RePOCl8 (Pnma): calculated and measured properties

Volume: calculated: r2SCAN+rVV10 24.65 Å³/atom | expt.: 25.68 Å³/atom (diffraction)